Computed values

Crystal; Space group; Case; Functional; Remark; Result; experimental value
Co2NiPt3Cu6; No. 12; -; PBEsol; -; "mixing enthalpy with respect to R-3m CoPtCu2 and R-3m NiPtCu2 6.257 meV per atom; Hill-averaged Poisson ratio 0.326; aggregate compressional wave velocity VP 5.000 km s⁻¹; transverse elastic wave velocity in the polycrystal 2.539 km s⁻¹; Debye characteristic temperature from elastic data 366.8 K"; -
Li2MoOF5; No. 8; -; WC; -; magnetic moment 0.11 μ_B/atom; -
Y2CoPtB; No. 123; (110) plane strained biaxially by +3%, remaining dimensions unchanged; r2SCAN; -; "mean NN distance 2.405 Å; minimum first-shell coordination distance d_min of Pt 3.167 Å; d_max from Pt to its first coordination shell 3.167 Å"; -
Ta3AgAu2; C2/m; -; HSEsol; -; "mean density of states in a window of roughly ±0.4 eV centred on EF 0.562 states/eV per atom; shear modulus (VRH average) 81.59 GPa; E_VRH 216.9 GPa; highest zone-center phonon frequency of the computed cell 174.2 cm⁻¹; Hill-averaged Poisson ratio 0.329; aggregate compressional wave velocity VP 4.324 km s⁻¹"; -
MoAu3; No. 166; using the MoPd3 cell parameters; EAM (force field); -; lowest Γ-point phonon frequency excluding acoustic modes (imaginary reported as negative) 44.85 cm⁻¹; -
Al5NAs2PSb; No. 8; -; LAK; -; calculated VBM–CBM gap 0.00 eV; -
Sn2GePb5; No. 35; +1% (001) biaxial strain; AM05; -; "mean density of states in a window of roughly ±0.2 eV centred on EF 0.229 states/eV per atom; strain energy per atom 0.870 meV per atom; mean biaxial stress (tension positive) 0.372 GPa"; -
Ir3Rh; No. 123; -; vdW-DF-C09; -; calculated VBM–CBM gap 0.00 eV; -
LaAuCo2; No. 160; -; PBEsol; -; "elastic modulus C12 71.02 GPa; elastic modulus C13 77.13 GPa; elastic modulus C33 131.5 GPa; elastic modulus C44 25.43 GPa; maximum site-projected spin moment 1.488 μ_B; Hill-averaged Poisson ratio 0.352"; -
BaSr2CaPd; No. 123; -; PBEsol; -; calculated VBM–CBM gap 0.00 eV; -
rhombohedral lithium metaniobate; No. 161; (0001) plane strained biaxially by +2%, remaining dimensions unchanged; MN15-L; -; calculated VBM–CBM gap 4.22 eV; unstrained LiNbO3 (R3c): optical gap 3.7 eV (single crystal)
TlFeS2; C2/m; -; LDA; "not the ground state; doubtful"; E_form -0.51 eV per atom; -
GaAl4N2P3; No. 119; +0.8% (001) biaxial strain; TPSS; doubtful: the gap is so narrow that the bands may be crossed or inverted; calculated VBM–CBM gap 0.03 eV; -
V3S2; No. 139; -; rVV10; -; mean atomic volume 15.2 Å³/atom; -
GeO2; Pna21; -; PET-OMAD-S (machine-learned potential); -; mean atomic volume 15.6 Å³/atom; GeO2 (P42/mnm): volume 9.23 Å³/atom (diffraction)
SrCaNCl; No. 160; -; PET-MAD-S 1.6 (machine-learned potential); without LO-TO splitting; ω_max(Γ) 404 cm⁻¹; -